Calculated properties

Crystal; Symmetry; Case; experimental value; Method; Remark; Result
indium antimonide; -; thin (110)-oriented layer, thickness ≈ 9 Å, N substituted for the outermost Sb; -; DFT (PBEsol); -; "mean nearest-neighbor separation 2.369 Å; thickness between the outermost atoms 5.327 Å; nearest-neighbour distance from a substitution site to the rest of the slab 2.121 Å"
ZrSi2; Cmcm; Ga substituting for Si (next to 4 Si and 4 Zr), under +1.2% of biaxial strain in the (001) plane, 1 in 20; -; DFT (r2SCAN); doubtful: it includes the strain energy of another functional's geometry; ΔE_sub -0.14 eV
CaZn2As2; P-3m1; (10-11) surface plane, 12.9 Å thick; -; HSE06@PBE; -; CBM depth below vacuum 3.59 eV
antifluorite lithium selenide; -; (111) surface plane, 6.9 Å thick; -; DFT (PBEsol); -; "mean nearest-neighbor separation 2.535 Å; film thickness t from the outermost nuclear positions 4.802 Å; minimum distance between any two atoms 2.515 Å"
hexagonal close-packed titanium; -; (0001) surface plane, 11.6 Å thick; Ti (P63/mmc): mean surface energy 1.7 J/m²; DFT (r2SCAN); -; E_surf 2.19 J m⁻²
Ni3Sn2Sb2; C2/m; (110) surface plane, 11.3 Å thick; -; DFT (r2SCAN); doubtful: it includes the strain energy of another functional's geometry; E_surf 0.82 J m⁻²
ZrSn3Se7S; Cm; -; -; r²SCAN+D3(BJ); -; cell volume per atom 25.9 Å³ per atom
Sn4As3P; Pm-3m; Al substituting for Sn (next to 6 As), 1 in 16; -; DFT (PBE); -; average DOS within approximately ±0.4 eV of the Fermi level 0.365 states/eV per atom
calcium cyanamide; R-3m; (11-20) surface plane, 3.7 Å thick; -; DFT (r2SCAN); -; IP 5.55 eV
magnesium tin nitride; R3m; (11-20) surface plane, 8.4 Å thick; -; DFT (r2SCAN); -; IP 5.12 eV
rutile (titanium dioxide); -; (101) surface plane, 12.5 Å thick; TiO2 (rutile, P42/mnm): electron affinity 4 eV; DFT (PBEsol); -; CBM depth below vacuum 4.76 eV
Cu2In2SSe3; C2; -; -; DFT (PBE); -; calculated gap between the highest occupied and lowest unoccupied levels 0.000 eV
ilmenite-type magnesium metastannate; R-3; (0001) surface plane, 13.9 Å thick; -; DFT-LDA; -; IP 6.30 eV
Au; Im-3m; (110) surface, 6.9 Å film; bulk Au (Fm-3m): band gap 0 eV (a metal, no gap); DFT (PBE); -; calculated electronic band gap 0.00 eV
2H-molybdenum disulfide; P6_3/mmc; -; -; GFN1-xTB (tight binding); doubtful: it relaxed to a cell whose proportions differ from the given one's by over 8%; "calculated largest gap near EF 1.071 eV; calculated gap between the highest occupied and lowest unoccupied levels 1.071 eV"
AlNi; -; thin (110)-oriented layer, thickness ≈ 10 Å, W substituted for the outermost Al; -; DFT (PBE); -; "mean nearest-neighbor separation 2.481 Å; thickness between the outermost atoms 8.579 Å; nearest-neighbour distance from a substitution site to the rest of the slab 2.523 Å"
GaAl2P2N; Imm2; (100) surface, 5.4 Å film; -; DFT-LDA; doubtful: it includes the strain energy of another functional's geometry; E_surf 1.25 J m⁻²
B2 iron rhodium; Pm-3m; (110) surface plane, 10.5 Å thick; -; DFT (PBEsol); -; "near-EF spin polarization -55.99 %; highest spin magnetic moment among all atomic sites 3.191 μ_B"
bismuth; -; thin (11-20)-oriented layer, thickness ≈ 9 Å, In substituted for the outermost Bi; -; hybrid DFT (HSE06); -; calculated electronic band gap 0.00 eV
AlBN2; P3m1; (11-20) surface, 8.6 Å film; -; DFT (PBEsol); -; IP 5.19 eV
CuAlSnO4; Imma; -; -; DFT (PBEsol); -; "average DOS within approximately ±0.4 eV of the Fermi level 0.270 states/eV per atom; near-EF spin polarization -40.02 %; highest spin magnetic moment among all atomic sites 0.252 μ_B"
Cd6SSe5; Cm; neutral missing selenium atom (site 2 of 5), 24-atom cell, chemical potentials of the pure elements; -; r²SCAN+D3(BJ); doubtful: it includes the strain energy of another functional's geometry; formation energy 3.37 eV
Ge3Si3N8; Imm2; neutral missing germanium atom (4-fold site), 28-atom cell, chemical potentials of the pure elements; -; r²SCAN+rVV10; doubtful: it includes the strain energy of another functional's geometry; formation energy 8.51 eV
Sc4In3N7; R-3m; -; -; PBE+D2; doubtful: it includes the strain energy of another functional's geometry; heat of formation -1.06 eV/atom
B20 RuGe; -; (001) surface plane, 7.2 Å thick; -; DFT (PBEsol); -; E_surf 1.94 J m⁻²
LiNiSSe; P3m1; (11-20) surface, 3.5 Å film; -; DFT (PBEsol); -; E_surf 0.47 J m⁻²
tantalum disulfide; R-3m; -; TaS2 (phase not stated): formation enthalpy -354 kJ/mol (298.15 K); PBE+D3(BJ); -; heat of formation -1.16 eV/atom
titanium orthosilicate; Cmmm; (100) surface plane, 6.3 Å thick; -; HSEsol; -; calculated electronic band gap 4.82 eV
PtTe; R-3m; neutral missing tellurium atom, Pt-rich environment, 28 atoms per supercell; -; DFT (PBEsol); doubtful: it includes the strain energy of another functional's geometry; formation energy 1.89 eV
GeAsSe; Pnna; 2D sheet, 1L; -; PET-OMAD-S+D3(BJ) (machine-learned potential); -; cleavage energy Ecl 0.55 J m⁻²
InAlPAs; R3m; (11-20) surface plane, 12.4 Å thick; -; PBE+D3(BJ); -; calculated electronic band gap 1.08 eV
lanthanum diantimonide; Cmce; -; -; DFT (r2SCAN); -; cell volume per atom 31.2 Å³ per atom